Q: What does PBEsol give for Y3Pd2Al7 in R-3m?
A: The volume is 19 Å³ per atom.

Q: What does PBEsol give for K2Cd2STeSe in Cm (+0.75% isotropic strain within the (001) plane)?
A: The volume is 31 Å³ per atom.

Task: estimate the revTPSS result for cubic perovskite BaNbO3.
Answer: volume 14 Å³ per atom
As measured, it has a volume of 13.18 Å³/atom (diffraction).

Q: What does PBEsol give for Sc2In2Al3As7 in Cm?
A: The volume is 20 Å³ per atom.

Task: estimate the PBEsol result for Bi2Au2Sn in P3m1 (remark: doubtful: it relaxed to a cell whose proportions differ from the given one's by over 8%).
Answer: volume 26 Å³ per atom

Task: estimate the PBEsol result for LiCu2AgZrSe4 in P-42m.
Answer: volume 22 Å³ per atom

Task: estimate the MACE-MPA-0 (machine-learned potential) result for HfZrSi4C6 in Cm.
Answer: volume 12 Å³ per atom

Task: estimate the r²SCAN result for Ag3Cu2NiSn2 in R3m.
Answer: volume 16 Å³ per atom

Task: estimate the r²SCAN result for Sr2ZrPbO6 in C2/m.
Answer: volume 14 Å³ per atom

Q: What does HSE06 give for ZrNbMo2Cr4C4 in I4mm (pressure: 7.5 GPa)?
A: The volume is 11 Å³ per atom.

Task: estimate the PET-OMAD-S (machine-learned potential) result for ZrCuAl in Imma (-1.5% uniaxial strain along [010]).
Answer: volume 16 Å³ per atom

Q: What does PET-MAD-S 1.6 (machine-learned potential) give for Hf3GaC2 in P6_3/mmc?
A: The volume is 15 Å³ per atom.

Q: What does r²SCAN give for WCrO6 in P4/nmm (at 15 GPa)?
A: The volume is 12 Å³ per atom.

Task: estimate the MACE-MPA-0 (machine-learned potential) result for Sc4RhCo2Hg in R-3m (-2.4% isotropic strain within the (0001) plane).
Answer: volume 17 Å³ per atom

Q: What does PBEsol give for RbBrF6 in R-3m (remark: doubtful)?
A: The volume is 17 Å³ per atom.

Task: estimate the HSE06 result for BaIn2 in Imma.
Answer: volume 33 Å³ per atom